* stannite CdCu₂SiTe₄: WC calculated smallest direct gap 0.358 eV
* trigonal ordered In₀.₆₂₅Ga₀.₃₇₅Se₀.₈₇₅S₀.₁₂₅ (space group P3m1), under 0.5 GPa pressure: HSE06+D3 calculated smallest direct gap 1.298 eV
* pyrite-type SnO2 (space group Pa-3), +3.38% shear strain between [110] and [001]: QSGW calculated smallest direct gap 3.532 eV; vs measured: unstrained SnO2 (tetragonal, P42/mnm): band gap = 3.6 eV
* orthorhombic Te₅Tl₂ (space group Cmc2₁): HSE06 calculated smallest direct gap 0.424 eV
* CH5NO2 (space group Pc): LDA calculated smallest direct gap 4.744 eV
* SnS, sheet: HSE06@PBE calculated smallest direct gap 1.887 eV
* monoclinic CuNbO₃ (space group P2₁/c), +1.6% (100) biaxial strain: HSE06 calculated smallest direct gap 1.850 eV, median energy of the optical transitions 5.986 eV; vs measured: unstrained CuNbO3 (C2/m): smallest direct gap = 2.09 eV (powder, diffuse reflectance)
* cubic CaO₃Si perovskite (space group Pm-3m), under 3 GPa pressure: r2SCAN calculated smallest direct gap 6.075 eV
* Cd6Zn4Se2TeS7 (space group Pm): HSE06 calculated smallest direct gap 1.109 eV
* orthorhombic C₄H₆Te₂ (space group Fdd2): rVV10 calculated smallest direct gap 2.082 eV
* monoclinic AlBCu₄Ga₂S₈ (space group C2), -1% (001) biaxial strain: SCAN+rVV10 calculated smallest direct gap 1.801 eV
* MgCd4S4Te (space group R3m): HSE06 calculated smallest direct gap 0.835 eV